rhombohedral GaAlAsSb [R3m], Ge substituting for As (GeAs), biaxially strained by +2% in the ordered crystal's own (0001) plane, 1 out of 7 | DFT (PBE) | lattice constant a 4.307 angstrom | lattice constant c 20.69 angstrom | mean dopant-site bond length (CN = 4) 2.525 angstrom | ΔV_atom/V_atom 0.552 %
rhombohedral GaBSb2(11-20) surface [R3m], d_slab = 8.1 Å | DFT (PBE) | calculated energy band gap 0.30 eV
spinel MgRh2O4 [Fd-3m] | r2SCAN0 | calculated largest eigenvalue gap in the neighborhood of the Fermi level 4.204 eV | calculated occupied-unoccupied gap 4.204 eV
akimotoite (MgSiO3) [R-3], (0001) surface, d_slab = 13.7 Å | r2SCAN meta-GGA | ionization potential 5.20 eV
monoclinic Sn2STe [Cm] | DFT (PBE) (remark: doubtful: it includes the strain energy of another functional's geometry) | E_form -0.31 eV per atom
trigonal Pt4AlTlP3I3 [P3m1] | PW91 (remark: doubtful: it includes the strain energy of another functional's geometry) | E_mix (ref. Pt4Tl2P3I3 and Pt4Al2P3I3, both P3m1) 34.16 meV per atom
AgIn [P-6m2] | DFT (PBE) | mean density of states in a window of roughly ±0.4 eV centred on E_F 0.319 states/eV per atom
CdZn2S2Se [I-4m2], (100) surface, 7.9 Å film | DFT (PBEsol) | calculated energy band gap 1.82 eV
hexagonal KMo2AgC2 [P-6m2], neutral Ag vacancy (VAg), supercell size: 24 atoms, reference: pure elements | DFT-LDA (remark: doubtful: it includes the strain energy of another functional's geometry) | formation enthalpy 1.59 eV
orthorhombic YIn2N3(0 1 0) surface [Immm], d_slab = 9.7 Å | r2SCAN meta-GGA | E_vac − E_CBM 3.47 eV
rhombohedral KCu3O2 [R-3m], neutral Cu vacancy (VCu), supercell size: 24 atoms, reference: pure elements | PBE+D3 (remark: doubtful: it includes the strain energy of another functional's geometry) | formation enthalpy -0.46 eV
SnPtS4 [C2/m], sheet, 1 layer | vdW-DF | harmonic mean of the directional hole effective masses 0.552 m_e
tetragonal GeSiO4(1 1 0) surface [I41md], d_slab = 4.3 Å | DFT (PBEsol) | γ_surf 1.05 J m⁻²
tetragonal LaFeSi(1 0 0) surface [P4/nmm], d_slab = 6.1 Å | MACE-MPA-0 (machine-learned potential) | γ_surf 1.09 J m⁻²
tetragonal YTeF(1 0 0) surface [P4/nmm], d_slab = 6.1 Å | DFT-LDA (remark: doubtful: it includes the strain energy of another functional's geometry) | γ_surf 1.06 J m⁻²
monoclinic BiSbS3 [Cm] | PBE+D3(BJ) | E_form -0.41 eV per atom
monoclinic Y3InGa3AlN8 [Pm] | HSE06 hybrid DFT (remark: doubtful: it includes the strain energy of another functional's geometry) | E_mix (ref. In4Ga3AlN8 and Y4Ga3AlN8, both Pm) 3.738 meV per atom
wurtzite AlP(10-10) surface [P63mc], d_slab = 6.7 Å | DFT (PBEsol) | γ_surf 0.86 J m⁻²
monoclinic In3GaN4(0 1 0) surface [Cm], d_slab = 8.6 Å | DFT (PBEsol) | γ_surf 1.42 J m⁻²
GaAlB2N4 [P3m1], Zn substituting for Ga, 1 in 4 | MACE-MPA-0 (machine-learned potential) | substitution energy E_sub 0.77 eV
rhombohedral VNbCN [R3m] | r2SCAN meta-GGA | mean density of states in a window of roughly ±0.4 eV centred on E_F 0.444 states/eV per atom
rhombohedral NaSbSeTe(11-20) surface [R3m], d_slab = 6.3 Å | SCAN | E_vac − E_CBM 4.00 eV
orthorhombic BaSiN2(0 0 1) surface [Cmce], d_slab = 11.5 Å | HSE06@PBE | E_vac − E_CBM 1.01 eV
orthorhombic Lu2Sc3N5 [Immm] | PET-OMAD-S+D3(BJ) (machine-learned potential) | incompressibility 201 GPa
tetragonal TiWO4(1 0 0) surface [I-4m2], d_slab = 7.8 Å | AM05 (remark: doubtful: it includes the strain energy of another functional's geometry) | γ_surf 0.95 J m⁻²
trigonal CdHgZn2S4 [P3m1], Mn substituting for Zn (MnZn) (site 2 of 2), 1/8 substitution | r2SCAN meta-GGA | total magnetic moment per cell 5 Bohr magnetons | largest on-site spin moment 4.213 Bohr magnetons
trigonal Zn2PCl [P3m1] | PBEsol+D3(BJ) | calculated energy band gap 0.00 eV
WGeSi [Amm2], In substituting for Ge (next to 5 Ge and 5 W), 1 in 8 | DFT (PBEsol) | mean density of states in a window of roughly ±0.4 eV centred on E_F 0.240 states/eV per atom
L10 FeNi [P4/mmm] | vdW-DF-cx | net magnetic moment μ 1.59 Bohr magnetons per atom; vs measured: Fe0.5Ni0.5 (alloy, Fm-3m): saturation moment per atom = 1.65 μB (magnetisation)
monoclinic GaAl3Sb4 [Pm] | PET-MAD-S 1.6 (machine-learned potential) | incompressibility 51 GPa
rhombohedral GaAlO3 [R32] | r2SCAN+D4 | E_form -2.74 eV per atom
In5AlP6 [Pm] | DFT (PBE) | effective mass of electrons 0.07 m_e